Crystal  Space group  System  Theory  Result  expt.
KNaAg2(CO3)2  Cm  gap: HSE06, wavelength: 589, thickness: 500  r²SCAN  computed Kane energy of the transition across the least direct gap 0.55 eV  -
AgCsCl$_{2}$  No. 129  -  HSE06 under pressure (with r2SCAN+rVV10's cells and pressures)  least direct HSE06 gap's slope with the logarithm of the volume -2.16 eV  -
AgS  Cmce  -  HSEsol  formation energy -0.04 eV/atom  -
Bi$_{2}$Si$_{2}$O$_{7}$  No. 147  -  PBE  formation energy -1.89 eV/atom  -
Ba2TaMoO6  P-6m2  -  r²SCAN  density 7.33 g/cm³; energy above competing phases 70 meV/atom; cohesive energy 6.39 eV/atom  -
MoCrSrO$_{7}$  No. 39  -  r²SCAN  computed least direct gap 2.82 eV  -
KNbWO6  P2  -  r²SCAN  formation energy -2.60 eV/atom  -
hexagonal CoBaO$_{3}$  -  double counting: following, kelvin: 600  PBEsol+DMFT at 600 K, paramagnetic  paramagnet's gap by DMFT 0.0 eV; mass enhancement by DMFT 2.9; electronic heat capacity coefficient γ by DMFT, per formula unit 46.1 mJ/(mol K²); paramagnet's largest lasting local moment along one axis by DMFT 0.9 μB; largest instantaneous local moment along one axis by DMFT 1.57 μB  -
K$_{2}$SO$_{4}$  No. 12  non-spin-polarized  PBE  volume 16.7 Å³/atom  K2SO4 (Pnma): volume = 15.36 Å³/atom (200 K, diffraction)
Chevrel-phase Mo$_{6}$LaS$_{8}$  -  -  r²SCAN  computed band gap 0.00 eV  band gap = 0 eV (Chevrel, a metal, no gap)
AsOCl$_{3}$  No. 36  -  rev-vdW-DF2  net magnetic moment 0.00 μB/atom  -
B2O3  P32  -  r2SCAN0  computed least direct gap 11.95 eV; density 3.21 g/cm³; energy above competing phases 21 meV/atom  B2O3 (amorphous, vitreous): density = 1.8766 g/cm³ (273 K)
NaUN2  R-3m  -  HSE06  computed band gap 2.58 eV  -
NaBaRuO4  P4/nmm  -  a learned potential, which relaxed it where DFT didn't  volume, as a learned potential alone relaxes it 13.75 Å³ per atom; formation energy, as a learned potential alone relaxes it -1.791 eV per atom; energy above rivals, as a learned potential alone relaxes it 127 meV per atom  -
HgNa$_{4}$As$_{2}$  No. 166  -  a fit to the RPA's screening (on r2SCAN's bands)  inverse range of the screening 1.02 Å⁻¹  -
La$_{2}$SbO$_{2}$  No. 139  -  HSE06  computed band gap 0.00 eV  La2SbO2 (anti-ThCr2Si2 type tetragonal, I4/mmm): band gap = 0.17 eV (film, optical absorption)
Al$_{2}$ReW  No. 51  -  r²SCAN  shear modulus 154.6 GPa; Young's modulus 375 GPa  -
WCl$_{2}$F$_{3}$  No. 8  -  r2SCAN+U+rVV10  density 4.30 g/cm³; energy above competing phases 120 meV/atom  -
Pt$_{9}$Ca$_{2}$B$_{6}$  No. 166  -  r²SCAN  net magnetic moment 0.00 μB/atom  -
W$_{2}$HfO$_{8}$  No. 164  -  r2SCANh  volume 16.6 Å³/atom  -
Sr2HgPb  Fm-3m  -  HSE06  computed least direct gap 0.34 eV  -
NaBeAs  P63/mmc  -  HSE06  bulk modulus in HSE06 48 GPa; shear modulus in HSE06 36 GPa; Young's modulus in HSE06 87 GPa  -
AgO  R-3  -  r²SCAN  net magnetic moment 0.03 μB/atom  -
WHg$_{2}$O$_{4}$  No. 15  -  r2SCAN+rVV10  bulk modulus 71 GPa  -